Compound  Symmetry  Case  Theory  Remark  Result  experiment
IrPrPt  Imma  -  MS-PBEl  -  net magnetic moment μ 0.7 Bohr magnetons per atom  -
Cd2HgSSe2  P3m1  -  HISS+SOC  -  V/N 27 Å³/atom  -
LiHg2BSe4  I-4  -  optB88-vdW  -  V/N 24 Å³/atom  -
L12-ordered CoNi3  -  -  DFT-r2SCAN  -  unit-cell parameter a 3.488 angstrom; crystallographic density D_x 9.194 g/cm3; average nearest-neighbor distance 2.467 angstrom; mean Ni–neighbor distance (12 nearest neighbors) 2.467 angstrom  -
AlAuInSc  Pmmm  at the lattice parameters of ScInGaAl  DFT-HSE06  -  wavenumber of the lowest-lying optical phonon at the Brillouin zone centre (negative if imaginary) 54.45 cm⁻¹  -
ordered Sn0.6Ge0.4S2  P-3m1  (0001)-plane biaxial strain: -2.4%  vdW-DF3-opt1  -  energy relative to the unstrained structure 12.91 meV atom⁻¹; mean in-plane stress (negative in compression) -4.139 GPa  -
Mn2Fe2PdNi  P2/m  -  optPBE-vdW  -  D(E) averaged from about 0.2 eV below to about 0.2 eV above E_F 0.997 states/eV per atom; spin polarisation in the vicinity of the Fermi level -23.71 %; maximum local spin moment 3.289 μ_B  -
NNbTi  P31m  -  DFT-PBEsol  -  single-crystal elastic constant C33 427.7 GPa; single-crystal elastic constant C44 124.8 GPa; polycrystalline Poisson's ratio ν (Hill average) 0.284; aggregate compressional wave velocity V_P 7.779 km s⁻¹; polycrystalline shear wave velocity 4.270 km s⁻¹; θ_D^el 610.1 K  -
La3Y3Bi3Te2Se  Cm  -  HISS  -  D(E) averaged from about 0.4 eV below to about 0.4 eV above E_F 0.377 states/eV per atom  -
Cu3FeN6Si6  P-31m  -  PET-OMat-S (machine-learned potential)  -  V/N 22 Å³/atom  -
As2Os3  P-3m1  -  DFT-PBEsol  -  D(E) averaged from about 0.2 eV below to about 0.2 eV above E_F 0.708 states/eV per atom; arithmetic mean of the Voigt and Reuss shear moduli 74.78 GPa; E_Hill 203.7 GPa; single-crystal elastic constant C11 375.8 GPa; single-crystal elastic constant C12 224.8 GPa; single-crystal elastic constant C13 191.4 GPa  -
Cd2InN4P  Pmn2_1  -  EV93  -  electron band mass 0.20 m₀  -
Ca2Ge3Mn4Pb  Amm2  -  DFT-PBEsol  -  net magnetic moment μ 0.8 Bohr magnetons per atom  -
C3NbSi2  P3m1  -  HSEsol  -  D(E) averaged from about 0.2 eV below to about 0.2 eV above E_F 0.364 states/eV per atom  -
ordered Na0.5Li1.5SrTe2  Cm  -  DFT-PBEsol  -  V/N 29 Å³/atom  -
OTiY3  Pm-3m  -  LAK  -  enthalpy of formation -1.2 eV atom⁻¹  -
Cl4MgNa2  Cmmm  -  HISS+SOC  -  calculated bandgap energy 7.4 eV  -
Ba2Cd2Au4ZnCu  C222  on the lattice of Ba2Cd2Au4ZnAg  DFT-r2SCAN  without LO-TO splitting  maximum zone-center phonon frequency (no LO-TO splitting) 131 cm⁻¹  -
Ni2PdSc6Zn3  Cmmm  -  DFT-PBEsol  -  enthalpy of formation -0.5 eV atom⁻¹  -
BeS4TeZn4  R3m  -  PET-MAD-S 1.6 (machine-learned potential)  -  wavenumber of the lowest-lying optical phonon at the Brillouin zone centre (negative if imaginary) 40.28 cm⁻¹  -
Se2Sr3Te  P-3m1  -  DFT-PBEsol  -  θ_D^el 244.9 K  -
Ru2Ni2GeSi  P4mm  on the lattice of Pt2Ni2GeSi  rev-vdW-DF2  -  calculated bandgap energy 0.0 eV  -
HfNbPd4  Pmmm  -  DFT-r2SCAN  -  D(E) averaged from about 0.2 eV below to about 0.2 eV above E_F 0.386 states/eV per atom; Drude plasma energy ħω_p averaged over directions 4.122 eV; orientation-averaged ρλ product 17.26 10⁻¹⁶ Ω m²  -
GaO4Ta  Cmmm  -  HISS  -  calculated bandgap energy 4.6 eV  GaO4Ta (P2/c): band gap = 4.61 eV (powder, diffuse reflectance)